HfC in Fm-3m, on the lattice of TaC
functional: GGA-PBE
bulk modulus: 366 GPa
measured: unstrained HfC (Fm-3m): bulk modulus 241 GPa (298 K)

HfSnS$_{4}$ in P-3m1
functional: PET-OMat-S+D3(BJ) (machine-learned potential)
volume: 22.1 Å³ per atom

Al$_{6}$Sb$_{5}$As in Pm, +3% uniaxial strain along [100]
functional: r²SCAN
hole mass (harmonic mean over directions): 0.202 m_e

Y$_{4}$As$_{2}$Te$_{3}$ in P-43m
functional: revPBE
calculated smallest direct gap: 0.296 eV

ordered HgS$_{0.25}$Se$_{0.5}$Te$_{0.25}$ in Cm
functional: PET-OMAD-S (machine-learned potential)
volume: 29.2 Å³ per atom

H-phase Ti$_{2}$AlN, +1% biaxial strain in the (10-10) plane, other dimensions held
functional: SevenNet-0 (machine-learned potential)
energy relative to the unstrained cell: 2.604 meV/atom
mean in-plane stress, positive in tension: 3.070 GPa

V$_{2}$O$_{5}$ in C2/m
functional: PBE+U
remark: doubtful: it relaxed to a cell whose proportions differ from the given one's by over 8%
hole mass (harmonic mean over directions): 2.876 m_e

NaLaZr$_{2}$O$_{6}$ in P4/mmm
functional: r²SCAN
volume: 13.9 Å³ per atom

GeS in R3m
functional: GGA-PBE
remark: doubtful
lattice constant c: 10.02 Å

kotulskite (PdTe) in P6$_{3}$/mmc
functional: LAK
volume: 23.3 Å³ per atom
measured: volume 21.17 Å³/atom (diffraction)

PbSiAs$_{2}$ in P3m1
functional: GGA-PBE
density of states within about 0.2 eV of the Fermi level: 0.286 states/eV per atom
mean Fermi velocity: 6.713 10⁵ m/s

Ga$_{3}$P$_{2}$As in P3m1
functional: HSE06@PBE
calculated band gap: 2.04 eV

Mg2HfZrO6 in I4/m
functional: GGA-PBE
remark: doubtful: it includes the strain energy of another functional's geometry
energy of formation: -2.80 eV per atom

21R-SiC, +1.5% biaxial strain in the (11-20) plane, other dimensions held
functional: PET-OMAD-S+D3(BJ) (machine-learned potential)
energy relative to the unstrained cell: 7.899 meV/atom
mean in-plane stress, positive in tension: 8.051 GPa

GeSe, 2D slab, +6% biaxial strain in its plane
functional: GGA-PBE
mean electron mass: 0.33 electron masses

CaZn3O4 in Pm
functional: GGA-PBE
volume: 13.5 Å³ per atom

PbTiO$_{2}$S in P4mm
functional: GW (G0W0@PBE)
calculated smallest direct gap: 2.702 eV

galena (PbS) in Fm-3m
functional: PET-MAD-S 1.6 (machine-learned potential)
longitudinal speed of sound in a polycrystal: 3.543 km/s
transverse speed of sound in a polycrystal: 1.928 km/s
elastic Debye temperature: 214.0 K
measured: longitudinal speed of sound 3460 m/s (NaCl type), transverse speed of sound 2.049 km/s (295 K, Voigt-Reuss-Hill average of measured elastic constants), Debye temperature 228 K

CuI2 in P4/mmm
functional: r²SCAN
mean Fermi velocity: 6.320 10⁵ m/s

ordered Sn$_{0.5}$Ge$_{0.25}$Si$_{0.25}$ in Pmm2, -1.5% biaxial strain in the (001) plane
functional: LDA
energy relative to the unstrained cell: 4.057 meV/atom
mean in-plane stress, positive in tension: -1.651 GPa

Fe$_{3}$Co$_{2}$Pd in P4/mmm, on the lattice of Fe3Co2Ni
functional: GGA-PBE
net moment: 2.04 μB per atom

ordered Sr$_{0.5}$Ca$_{0.5}$TiO$_{3}$ in Cmcm, -1.5% biaxial strain in the (010) plane
functional: GGA-PBEsol
longest distance from Ti to its first shell of neighbours: 1.961 Å
strain normal to the (010) plane: 1.337 %

ordered Mg$_{0.75}$Zn$_{0.25}$O in Pm-3m, -0.5% uniaxial strain along [110]
functional: GGA-PBE
energy relative to the unstrained cell: 0.227 meV/atom
uniaxial stress, positive in tension: -1.337 GPa

HfZrGe2O8 in P2, on the lattice of HfZrTi2O8
functional: r2SCAN0
calculated band gap: 5.93 eV